First-principles data

Crystal & Space group & System & Functional & Calculated band gap [eV] & experiment \\
\hline
GaAl₄Sb₂N₃ & #5 & - & HISS+SOC & 0.00 & - \\
SnTiS₂Se₂ & #156 & at 8 GPa & HSE & 0.25 & - \\
CsAgCl2 & R-3m & - & PBEsol+D3(BJ) & 3.69 & CsAgCl2 (Cmcm): optical gap = 4.17 eV (powder, UV-vis spectrum) \\
Na₂MoO₂S₂ & #15 & - & HSE & 2.99 & - \\
SrB2PtO6 & R-3 & +2% biaxial strain in the (11-20) plane & r²SCAN & 2.62 & - \\
barium calcium bismuth fluoride (BaCaBiF) & #129 & - & HSE & 1.56 & - \\
Al₄Ga₂N₃P₃ & #8 & - & HSE06+D3(BJ) & 0.00 & - \\
TiGeAs & #129 & - & HISS+SOC & 0.00 & - \\